PBEsol run on YScV₂O₈ (space group I4̄) finished: atomic volume = 11.0 Å^3/atom
r2SCAN run on Au₂HgSiTe₄ (space group I4̄2m) finished: atomic volume = 31.0 Å^3/atom
r2SCAN run on Ca₂ScTaO₆ (space group R3̄) finished: atomic volume = 12.4 Å^3/atom
r2SCAN run on Cd₂HfSnO₆ (space group R3) finished: atomic volume = 12.6 Å^3/atom
PBEsol run on LuTaO₄ (space group P2/c), under uniaxial strain of +2.4% in the [010] direction finished: atomic volume = 11.9 Å^3/atom [measured: unstrained LuTaO4 (P2/c): volume 11.92 Å³/atom (diffraction)]
r2SCAN run on InGaAsSb (space group R3m) finished: atomic volume = 28.9 Å^3/atom
OFR2 run on chalcopyrite AgAlS₂ finished: atomic volume = 20.8 Å^3/atom [measured: volume 20.80 Å³/atom (diffraction)]
LDA run on In₂NAs (space group P4̄m2), under biaxial strain of -1.6% in the (001) plane finished: atomic volume = 20.5 Å^3/atom
HISS run on Pb2SiO4 (space group I4/mmm) finished: atomic volume = 13.0 Å^3/atom [measured: Pb2SiO4 (C2): volume 16.01 Å³/atom (diffraction)]
SOGGA11 run on TiSi2C3 (space group P63mc), +3% uniaxial strain along [0001] finished: atomic volume = 11.4 Å^3/atom
HSE06 run on Rh₂CuAl (space group Fm3̄m) finished: atomic volume = 12.9 Å^3/atom
HSE06 run on K₃NaMoWO₈ (space group P3m1), under uniaxial strain of +0.5% in the [112̄0] direction finished: atomic volume = 17.7 Å^3/atom
PBEsol run on Al4Se3S3 (space group P1) finished: atomic volume = 23.0 Å^3/atom
r2SCAN run on AuBiS2 (space group R-3m), -0.75% biaxial strain in the (0001) plane finished: atomic volume = 28.3 Å^3/atom
r2SCAN run on Ir₂Au₅ (space group C2/m) finished: atomic volume = 16.6 Å^3/atom
PET-OMat-S (machine-learned potential) run on Ni3Sn-type Ti₃In finished: atomic volume = 18.2 Å^3/atom